Calculations on LaPtAs (Cmcm) with HSE06 hybrid DFT yield a V/N of 22.3 Å³/atom.
Calculations on W2TiMoTe8 (P-6m2) (-0.75% uniaxial strain along [11-20]) with rVV10 (remark: without LO-TO splitting) yield an ω_max(Γ) of 266 1/cm.
With HSE06 hybrid DFT, we obtain for delafossite ScCuO2 (R-3m, rhombohedral) ([0001] axis strained by -3.6%, remaining dimensions unchanged) a calculated E_g of 3.58 eV. As measured, unstrained ScCuO2 (3-layer polytype, R-3m) has an optical gap of 3.88 eV (powder, UV-vis absorption spectra).
Calculations on WAl5 (R32, rhombohedral) with HISS (remark: without LO-TO splitting) yield an ω_max(Γ) of 420 1/cm.
With HSE06 hybrid DFT, we obtain for Hf2SnPbO8 (C2, monoclinic) (remark: doubtful: it includes the strain energy of another functional's geometry) a ΔH_mix relative to HfSnO4 (C2/c) and HfPbO4 (C2/c) of 7.350 meV atom⁻¹.
Calculations on LiGaC (F-43m, cubic) (at the lattice parameters of LiAlC) with LC-ωPBE yield a calculated E_g of 6.16 eV.
With HSE06 hybrid DFT, we obtain for TaW3N4 (Cmm2, orthorhombic) a D(E) averaged from about 0.2 eV below to about 0.2 eV above E_F of 0.377 states/eV per atom.
With r2SCAN meta-GGA, we obtain for ZnTe (zinc telluride) (pressurized to 2 GPa) (remark: doubtful) an orientation-averaged phonon thermal conductivity at 300 K of 24.39 W m-1 K-1 and an average κ_L at 300 K (isotopically pure) of 25.82 W m-1 K-1. In the lab, ZnTe (F-43m) at ambient pressure shows a thermal conductivity of 0.18 W/(cm K), or 18 W/(m K) (300 K, lattice part).